Task: estimate the r²SCAN result for SiGe (space group P21/m) (remark: without LO-TO splitting).
Answer: top zone-centre optical mode 493 cm-1
When Si0.5Ge0.5 (diamond-type random alloy, Fd-3m) is measured, the highest zone-centre phonon is 490 cm⁻¹ (film, 300 K, Raman scattering).